At the rVV10 level, BaGe2P2 (C2/m, monoclinic) shows a mean atomic volume of 25.0 Å³ per atom. Measurements on BaGe2P2 (P42mc) find a volume of 24.66 Å³/atom (diffraction).